When Co$_{8}$PdPtNi$_{4}$ (Pm) is calculated with DFT (PBEsol), the magnetization M is 1.18 μB per atom.
We ran TASK on BaMnPtO$_{6}$(11-20) surface (P312) (film thickness 7.7 Å) and found that its magnetization M is 0.11 μB per atom.
When CsRbNp$_{2}$Cu$_{2}$S$_{6}$ (Amm2) is calculated with hybrid DFT (HSE06), the magnetization M is 0.50 μB per atom.
We ran MS-PBEl on Cr$_{2}$Pt$_{6}$B (Fm-3m) and found that its magnetization M is 0.80 μB per atom.
We ran DFT (PBEsol) on SrMnF$_{6}$(11-20) surface (R-3m) (film thickness 7.1 Å) and found that its magnetization M is 0.38 μB per atom.
We ran BEEF-vdW on the (110) surface of FeAlO4 (I41md) (8.7 Å film) (remark: not the ground state) and found that its magnetization M is 0.50 μB per atom.
We ran rVV10 on MnAsSe$_{4}$ (C2/m) and found that its magnetization M is 0.39 μB per atom.
We ran hybrid DFT (HSE06) on MnNi$_{2}$Cu(1 0 0) surface (I4/mmm) (film thickness 7.2 Å) and found that its magnetization M is 1.35 μB per atom.
We ran HSEsol on NiAg$_{2}$Cu$_{4}$(11-20) surface (R3m) (film thickness 6.6 Å) and found that its magnetization M is 0.13 μB per atom.
We ran N12 on a (110) film of Ir$_{2}$CoZn (ca. 8 Å thick, outermost cobalt exchanged for iron) and found that its magnetization M is 0.53 μB per atom.
When Cd$_{4}$FeOSe$_{4}$ (I-4) is calculated with r²SCAN+rVV10, the magnetization M is 0.40 μB per atom.
When La$_{2}$FeCoO$_{6}$ (R-3) is calculated with DFT (PBEsol), the magnetization M is 0.50 μB per atom.
When MnAuCuAl (F-43m) is calculated with DFT (r2SCAN), the magnetization M is 0.98 μB per atom.
We ran DFT (PBEsol) on the (1 0 0) surface of LaCoPO (lanthanum cobalt oxyphosphide) (P4/nmm) (film thickness 5.8 Å) and found that its magnetization M is 0.00 μB per atom.
We ran DFT-LDA on VMn$_{2}$Ga (Fm-3m) (remark: doubtful) and found that its magnetization M is 0.51 μB per atom. When VMn2Ga (Fm-3m) is measured, the net moment is 0.47 μB/atom (at 5 K, on a polycrystal).
We ran hybrid DFT (HSE06) on RuCo$_{2}$GeSi$_{2}$ (P4mm) and found that its magnetization M is 0.33 μB per atom.